CoO in Cmc2₁ | DFT-PBE | highest spin magnetic moment among all atomic sites: 2.193 Bohr magnetons; vs experimental value: CoO (NaCl type): ordered moment 3.8 μB (for Co, low temperature, type 2 structure, moment 11.5 deg from [001], neutron diffraction)
BaMn9As5 in P63/mmc | DFT-PBE | highest spin magnetic moment among all atomic sites: 2.310 Bohr magnetons
La2CoSnO6 in Fm-3m, at 5 GPa | hybrid DFT (HSE06) | highest spin magnetic moment among all atomic sites: 0.850 Bohr magnetons
Pb₅HfV₄O₁₅ in Pmm2 | PBE+U | highest spin magnetic moment among all atomic sites: 1.030 Bohr magnetons
SbFeO₂F₂ in C2/c | PBE+U | highest spin magnetic moment among all atomic sites: 4.360 Bohr magnetons
Cs2MnS2 in Ibam | DFT-PBE | highest spin magnetic moment among all atomic sites: 4.692 Bohr magnetons
VTe in Cmcm | WC (remark: doubtful: it relaxed to a cell whose proportions differ from the given one's by over 8%) | highest spin magnetic moment among all atomic sites: 2.301 Bohr magnetons
Y12Ni6Pb in Im-3 | DFT-PBE | highest spin magnetic moment among all atomic sites: 0.000 Bohr magnetons
HfMn₆Sn₆ in P6/mmm | DFT-PBE | highest spin magnetic moment among all atomic sites: 2.330 Bohr magnetons; vs experimental value: ordered moment 2.18 μB (for Mn, at 2 K, by neutron diffraction)
CrGeTe₃, two-dimensional structure | DFT (LDA) | highest spin magnetic moment among all atomic sites: 3.240 Bohr magnetons
ordered Na₀.₅Li₀.₅FeF₃ in Amm2, +1% uniaxial strain along [001] | DFT-PBEsol | highest spin magnetic moment among all atomic sites: 3.417 Bohr magnetons | energy relative to the unstrained structure: 0.273 meV atom⁻¹ | stress along the uniaxial loading direction (positive for tension): 0.817 GPa
CoAl₂F₉ in Cmcm | DFT (r2SCAN) | highest spin magnetic moment among all atomic sites: 3.230 Bohr magnetons
AgVS₂O₈ in C2/m | DFT (r2SCAN) | highest spin magnetic moment among all atomic sites: 1.860 Bohr magnetons
Ag2PdCoF7 in Imma | PBE+U | highest spin magnetic moment among all atomic sites: 2.770 Bohr magnetons
ScBi₂FeO₆ in R3 | DFT-PBEsol | highest spin magnetic moment among all atomic sites: 3.938 Bohr magnetons
Li5VP2O9 in I4/mcm, +1% biaxial strain in the (100) plane, other dimensions held | DFT-PBE | highest spin magnetic moment among all atomic sites: 1.845 Bohr magnetons | energy relative to the unstrained structure: 0.844 meV atom⁻¹ | ⟨σ_∥⟩ (tension positive): 1.900 GPa